We ran OFR2 on an Au dopant on a Cr site in cubic Laves phase Cr₂Ta (1-in-16 replacement) and found that its DOS within ~0.4 eV of EF is 0.996 states/eV per atom.
When Cd substituting for Ca in Ca6Ag16N (Im-3m) (1 in 12) is calculated with HSE12s, the DOS within ~0.4 eV of EF is 0.312 states/eV per atom.
We ran r2SCAN+D3(BJ)-ATM on the (110) La₂MgCa surface (P4/mmm) (8.5 Å thick film) and found that its DOS within ~0.2 eV of EF is 0.893 states/eV per atom.
When the (010) Ni₂Sc₂Si surface (C2/c) (7.5 Å thick film) is calculated with DFT-r2SCAN, the vacuum work function is 3.7 eV.
When the (110) NbZrO₄ surface (I4₁md) (9.6 Å thick film) is calculated with MS1, the EA is 3.6 eV.
We ran HSEsol on the (010) ZnBe₂Se₃ surface (Cc) (5.6 Å thick film) and found that its computed band gap is 2.9 eV.
We ran DFT-r2SCAN on Cu₄LiNi₇ (Pmm2) and found that its E_form is 0.0 eV atom⁻¹.
Experimentally, CeTiGe (P4/nmm) has a = 4.128, c = 7.908 Å (powder X-ray diffraction). When CeTiGe (P4/nmm) is calculated with DFT-PBEsol, the unit-cell edge length a is 3.999 Å, the cell parameter along the c axis is 7.734 Å, the density ρ is 6.998 g/cc, the average nearest-neighbor distance is 2.786 Å and the shortest interatomic distance is 2.682 Å.
We ran DFT-HSE06 on the (010) AgMo₃ surface (Cmmm) (4.3 Å thick film) and found that its computed band gap is 0.0 eV.
We ran DFT-HSE06 on the (110) GaRu₄Sc₅ surface (P4/mmm) (9.1 Å thick film) (remark: doubtful: it includes the strain energy of another functional's geometry) and found that its E_surf is 2.0 J m⁻².
We ran DFT-r2SCAN on a Pb dopant on a Ti site in L12 Rh₃Ti (1-in-8 replacement) and found that its DOS within ~0.4 eV of EF is 0.812 states/eV per atom.
We ran PET-MAD-S 1.6 (machine-learned potential) on InPd₂Ti₂ (P4/mbm) (remark: without LO-TO splitting) and found that its maximum zone-center phonon frequency (no LO-TO splitting) is 268 cm⁻¹.